With GGA-PBE, we obtain for wurtzite CuCl a mean atomic volume of 20.1 Å^3/atom. In experiments on it, the volume is 21.25 Å³/atom (diffraction).
Calculations on Ni3PtTi4Si4 (space group Pm) (ε_biax = -2.4% in the (001) plane) with CHGNet 0.3.0 (machine-learned potential) yield a mean atomic volume of 13.5 Å^3/atom.